triniobium tin (Pm-3n), lattice parameters set to Mo3Sn values by HSE06 => calculated band gap 0.00 eV [experimental value: unstrained Nb3Sn (A15, Pm-3n): band gap 0 eV (a metal, no gap)]
SnGeSSe3 (Pm) by HSE06+D3(BJ) => calculated band gap 0.66 eV
Ti3TaO7 (C2221) by PBEsol => calculated band gap 0.00 eV
ordered Mg0.6Zn0.4Te (I-4m2), +2.25% uniaxial strain parallel to [001] by PBEsol => calculated band gap 1.62 eV
ordered W0.5Mo0.5Al (Pm), lattice parameters set to WMoNi2 values by HSEsol => calculated band gap 0.00 eV
ZrSnS3Te (P3m1) by optB88-vdW => calculated band gap 0.00 eV
beta-gallium(III) oxide, biaxially strained by -1.5% in the (010) plane by HSE06 => calculated band gap 4.30 eV [experimental value: unstrained Ga2O3 (monoclinic beta, C2/m): band gap 4.56 eV (ceramic, UV-vis absorption)]
TiSnPtS6 (R3), at a pressure of 6 GPa by r²SCAN0 => calculated band gap 1.57 eV
Os2O5 (C2/m) by rSCAN => calculated band gap 0.00 eV
magnesium polonide (F-43m) by HSE06 => calculated band gap 1.82 eV
Sc3Cu2 (I4/mmm), at a pressure of 4 GPa by HSE06 => calculated band gap 0.00 eV
CdAlBiS (R3m) by HSE06 => calculated band gap 0.22 eV
Mg2HgZn3O6 (P3m1) by MS2 (remark: doubtful: the gap is so narrow that the bands may be crossed or inverted) => calculated band gap 0.07 eV
SrWO3 (Pm-3m) by HSE06 => calculated band gap 0.00 eV
Si5C (P-6m2), -2% uniaxial strain parallel to [1-100] by MVS => calculated band gap 0.00 eV
ordered Si2.5Ge1.5C (R3m) by GFN1-xTB (tight binding) => calculated band gap 0.00 eV